Simulation summary

## BaScAg2Sb4 (P4mm, No. 99)
PET-OMAD-S (machine-learned potential) results
elastic stiffness c44: 27.47 GPa

## Hf4TaC5 (R-3m)
PET-OMAD-S (machine-learned potential) results
elastic stiffness c44: 200.1 GPa
polycrystalline Poisson's ratio ν (Hill average): 0.218
polycrystalline longitudinal elastic wave velocity vl: 5.960 km s⁻¹
transverse wave speed cT in a polycrystalline solid: 3.580 km s⁻¹
elastic Debye temperature θD: 515.9 K

## Rh (Fm-3m)
PBEsol results
elastic stiffness c44: 201.1 GPa
polycrystalline Poisson's ratio ν (Hill average): 0.259
polycrystalline longitudinal elastic wave velocity vl: 6.336 km s⁻¹
transverse wave speed cT in a polycrystalline solid: 3.612 km s⁻¹
elastic Debye temperature θD: 500.8 K
lab value: C44 = 184 GPa (single crystal), Poisson's ratio = 0.26 (fcc, 298 K, annealed), longitudinal speed of sound = 6.19 km/s, transverse speed of sound = 3470 m/s, Debye temperature = 528.6 K (polycrystal, calorimetric, adiabatic calorimetry at 1.4-4.2 K)

## L12 Pt3Ga, at the lattice parameters of Pt3Al
PBE results
elastic stiffness c44: 102.6 GPa
polycrystalline Poisson's ratio ν (Hill average): 0.339
polycrystalline longitudinal elastic wave velocity vl: 4.392 km s⁻¹
transverse wave speed cT in a polycrystalline solid: 2.165 km s⁻¹
elastic Debye temperature θD: 293.1 K